{"formula": "Bi2TaNbO8", "sg": "P2, no. 3", "case": "periodic 1/1 multilayer", "xc": "mTASK", "directional harmonic mean hole mass ⟨1/mh*⟩⁻¹ [m0]": 0.842}
{"formula": "FeCoSi", "sg": "Pnma, no. 62", "xc": "PBEsol", "formation energy from the elements [eV per atom]": -0.44}
{"formula": "6R-TaS2", "sg": "R3m", "experimental value": "TaS2 (phase not stated): formation enthalpy = -354 kJ/mol (298.15 K)", "xc": "SG4", "remark": "doubtful: it includes the strain energy of another functional's geometry", "formation energy from the elements [eV per atom]": -1.07}
{"formula": "ZnCdTaN3", "sg": "Cm, no. 8", "case": "periodic 1/1 multilayer", "xc": "HSE06", "electron band mass [m0]": 0.57}
{"formula": "MnAlB", "sg": "C2/m, no. 12", "xc": "PBEsol+DMFT", "max. long-lived d moment (PM state) [μ_B]": 0.209, "largest instantaneous d-electron local moment [μ_B]": 1.868, "effective mass enhancement": 1.345}
{"formula": "Sc2AsS", "sg": "R-3m, no. 166", "xc": "r2SCAN", "average DOS within approximately ±0.4 eV of the Fermi level [states/eV per atom]": 0.382}
{"formula": "MgNd2CoCd", "sg": "P4/mmm, no. 123", "xc": "PET-OMat-S (machine-learned potential)", "average volume per atom [Å3/atom]": 27.4}
{"formula": "Nb2Fe", "sg": "I4/mcm, no. 140", "xc": "PBEsol", "average volume per atom [Å3/atom]": 15.2}
{"formula": "SrH2S2", "case": "2D sheet, parallel-stacked bilayer, H on top of S", "xc": "r²SCAN+rVV10", "IP [eV]": 5.49}
{"formula": "Ti3Ge", "sg": "Pm-3n, no. 223", "xc": "HSE06", "remark": "doubtful: it includes the strain energy of another functional's geometry", "formation energy from the elements [eV per atom]": -0.41}
{"formula": "LaVN2", "sg": "P4/mmm, no. 123", "xc": "optB88-vdW", "average DOS within approximately ±0.4 eV of the Fermi level [states/eV per atom]": 0.413}
{"formula": "cubic perovskite barium zirconium oxide", "experimental value": "volume = 14.73 Å³/atom (diffraction)", "xc": "HSE06", "average volume per atom [Å3/atom]": 14.7}
{"formula": "Nb4P2BN", "sg": "P-3m1", "case": "1 + 1 superlattice", "xc": "PBEsol", "calculated band gap [eV]": 0.00}
{"formula": "BaPtRuGe2", "sg": "I-4m2", "xc": "SevenNet-0 (machine-learned potential)", "largest normal-mode wavenumber at the simulation cell's Brillouin-zone center [cm-1]": 208.2}
{"formula": "MgLaGa4", "sg": "F-43m, no. 216", "xc": "HSE06", "calculated band gap [eV]": 0.00}
{"formula": "In2SeS", "case": "sheet, two layers, turned 180°, S over Se", "xc": "LDA", "interlayer binding energy of the bilayer [J m⁻²]": 0.069}